According to r²SCAN, MgZnK2F6 [Fm-3m] has an electron effective mass m* of 0.53 m0.

At the PET-MAD-S 1.6 (machine-learned potential) level, Ca2RuZn3 [R-3m] shows an incompressibility of 74 GPa.

According to GGA-PBEsol, Y<sub>3</sub>AlGeO<sub>8</sub> [Cm, monoclinic] has an E<sub>form</sub> of -2.9 eV/atom.

According to MACE-MPA-0 (machine-learned potential), Sn<sub>6</sub>SiO<sub>8</sub> [F-43m, cubic] (P = 7.5 GPa) has a softest optical mode frequency at q = 0 (negative if unstable) of 14.22 cm-1.

According to HSE, LaSc<sub>5</sub>Al<sub>4</sub> [P4/mmm, tetragonal] has an electronic density of states near the Fermi level (within about 0.2 eV) of 0.432 states/eV per atom.

According to r²SCAN, SrLi<sub>2</sub>GeS<sub>2</sub>Se<sub>2</sub> [C2, monoclinic] ((001)-plane biaxial strain: -1%) has a unit-cell parameter a of 10.28 angstrom, a unit-cell parameter b of 6.661 angstrom, a lattice constant c of 6.734 angstrom, a calculated density of 3.673 g/cm^3, a mean NN distance of 2.417 angstrom and a shortest center-to-vertex distance in the Sr coordination polyhedron of 3.133 angstrom.

At the AM05 level, Nb<sub>4</sub>CuSn [I422, tetragonal] (remark: doubtful: it includes the strain energy of another functional's geometry) shows an E<sub>form</sub> of 0.1 eV/atom.

At the HSE level, CdGa<sub>2</sub>SiN<sub>4</sub> [I-42m, tetragonal] (P = 10 GPa) shows a volume of 11 Å³/atom.

At the HSE level, ordered GaP<sub>0.5</sub>As<sub>0.5</sub> [P3m1, trigonal] ((0001) biaxial strain, ε<sub>∥</sub> = +1%, ε<sub>⊥</sub> = 0) shows a calculated direct band gap of 1.552 eV. As measured, GaP0.5As0.5 (alloy, F-43m) has a smallest direct gap of 2.04 eV (polycrystal, 1e+17 carriers per cm³, 300 K, electroreflectance).

According to BEEF-vdW, MgCN<sub>2</sub> [R-3m, rhombohedral] (+0.75% [11-20]/[1-100] shear strain) has a strain-induced change in total energy of 0.114 meV per atom and a τ of 0.387 GPa.

At the r²SCAN level, wurtzite-kesterite Cu<sub>2</sub>ZnSiS<sub>4</sub> (uniaxial strain ∥ [100]: -2%) shows a volume of 18 Å³/atom. Experimentally, unstrained Cu2ZnSiS4 (Pmn21) has a volume of 18.26 Å³/atom (296 K, diffraction).

According to GGA-PBEsol, Hf<sub>2</sub>CN<sub>4</sub> [P-3m1, trigonal] has an electron effective mass m* of 1.09 m0.

At the HSE level, NaAlSn<sub>2</sub>O<sub>6</sub> [R3, rhombohedral] shows a highest phonon frequency at q = 0 for the cell used in the calculation of 762.7 cm-1.

According to GGA-PBEsol, LuRhF<sub>6</sub> [R-3, rhombohedral] (remark: doubtful) has an electron effective mass m* of 1.58 m0.

According to r²SCAN, LiRh<sub>2</sub>In [Fm-3m, cubic] has a calculated density of 9.224 g/cm^3, a mean NN distance of 2.675 angstrom, a unit-cell parameter a of 6.179 angstrom and a mean bond length between the In site and its 8 nearest neighbours of 2.675 angstrom.

At the GGA-PBEsol level, Ga<sub>4</sub>AlAs<sub>3</sub>N<sub>2</sub> [C2, monoclinic] (remark: doubtful) shows an ε<sub>s</sub> of 16.

According to r2SCAN+D3(BJ)-ATM, Ba [Im-3m] (+3% biaxial strain in the (001) plane) has an electronic density of states near the Fermi level (within about 0.2 eV) of 1.271 states/eV per atom, an avg. Fermi velocity v<sub>F</sub> of 3.828 10⁵ m/s, an unscreened plasma energy averaged over polarisation directions of 2.835 eV, a basal-plane Drude plasma energy ħω_p of 2.871 eV, a ħω_p,c of 2.763 eV and a bulk resistivity × MFP, directional mean of 26.23 10⁻¹⁶ Ω m².

At the rVV10 level, PdSnSeS<sub>2</sub> [C2/m, monoclinic] shows a softest optical mode frequency at q = 0 (negative if unstable) of 29.57 cm-1.

According to DD-RSH-CAM, BaSiO<sub>3</sub> [P2<sub>1</sub>2<sub>1</sub>2<sub>1</sub>, orthorhombic] has a calculated E<sub>gap</sub> of 8.7 eV.

At the r2SCAN+D3(BJ) level, CdI2-type SiS<sub>2</sub> (uniaxial strain ∥ [11-20]: +1%) shows a strain-induced change in total energy of 1.130 meV per atom and a uniaxial tensile stress (negative in compression) of 1.976 GPa.

At the r²SCAN level, IrN<sub>2</sub> [P2<sub>1</sub>/c, monoclinic] (uniaxial strain ∥ [010]: +2.4%) shows a volume of 9 Å³/atom.

According to r2SCAN+D3(BJ)-ATM, Na<sub>2</sub>TiTeO<sub>6</sub> [R3, rhombohedral] has a volume of 12 Å³/atom.

At the MACE-MPA-0 (machine-learned potential) level, MgZr3As [Pm-3m] (remark: without LO-TO splitting) shows a highest-frequency Γ mode without LO–TO splitting of 360 cm-1.

At the GGA-PBEsol level, Hf<sub>2</sub>RuNi [P4/mmm, tetragonal] shows an E<sub>form</sub> of -0.6 eV/atom.